First-principles data

| Crystal | Symmetry | Case | Theory | Result | lab value |
|---|---|---|---|---|---|
| Al$_2$SeS | P-6m2 | -2.4% biaxial strain in the (0001) plane | PBE+D3(BJ) | calculated min. direct gap 2.383 eV | - |
| 4H-SiC | - | +1.5% biaxial strain in the (0001) plane | MEAM (force field) | volume 10.6 Å3/atom | unstrained SiC (R3m): volume = 10.33 Å³/atom (diffraction) |
| Zn$_3$SiSe | P3m1 | - | PBEsol | calculated E$_{gap}$ 0.00 eV | - |
| β-Si3N4 | P63/m | +1.6% uniaxial strain along [0001], other dimensions held | PBE | mean nearest-neighbour (NN) spacing 1.748 Å; minimum first-shell distance around N 1.746 Å; largest N–ligand distance in the first coordination shell 1.763 Å | - |
| tungsten molybdenum tantalum sulfide (W$_2$MoTaS$_8$) | P-6m2 | - | PBE | mean density of states in a window of roughly ±0.4 eV centred on E$_F$ 0.172 states/eV per atom | - |
| AgInPI | R3m | on the lattice of NaInPI | PBE | mean density of states in a window of roughly ±0.2 eV centred on E$_F$ 0.263 states/eV per atom; mean Fermi speed 5.011 10⁵ m/s | - |
| europium osmium carbide (EuOs$_2$C$_2$) | Fddd | - | PBE+U | net spin moment 1.40 μ_B/atom | - |
| calcite-type GaBO$_3$ | - | - | PBE | calculated E$_{gap}$ 3.65 eV | - |
| intermetallic CoNiAl | I4mm | - | PBEsol | formation energy from the elements -0.31 eV per atom | - |
| C15 YFe$_2$ | Fd-3m | -4.5% biaxial strain in the (111) plane | RPBE | net spin moment 1.02 μ_B/atom | unstrained YFe2 (Fd-3m): saturation moment per atom = 0.9667 μB (4.2 K, saturation magnetization) |
| intermetallic BaZrAl$_8$ | C2/m | - | PET-OMat-S (machine-learned potential) | volume 21.0 Å3/atom | - |
| Li$_4$AsF | R-3m | - | PBEsol | ρ 2.581 g/cc; mean nearest-neighbour (NN) spacing 2.160 Å; cell parameter a 4.280 Å; lattice constant c 14.80 Å; mean first-shell distance at the Li site 2.616 Å | - |